Computed values

Formula  Symmetry  Case  Theory  Remark  Calculated bandgap [eV]  expt.
Pb3CdS4  C2/m  -  mBJ  -  1.66  -
SnC (tin carbide)  P4_2/mnm  -  PBEsol+D3  doubtful: the pseudopotential, basis or grid may have caused an error  1.68  -
γ-InSe  -  -3% uniaxial deformation along [1-100], cell otherwise fixed  TASK  -  1.82  unstrained InSe (γ, R3m): band gap 1.29 eV
HgNi  Pm-3m  -0.75% biaxial strain in the (001) plane  TPSS  -  0.00  -
scheelite-type ScVO4  I4_1/a  +1.5% (001) biaxial strain  WC  -  2.30  unstrained ScVO4 (I41/amd): optical gap 3.49 eV (77 K, lowest band of the luminescence excitation spectrum)
AgGaGeO4  I-4  -  mTASK  -  2.67  -
intermetallic Ta5V  P4/mmm  +3% uniaxial deformation along [110], cell otherwise fixed  r²SCAN+D3(BJ)-ATM  -  0.00  -
intermetallic Nb2MoCu  P4/mmm  -  AM05  -  0.00  -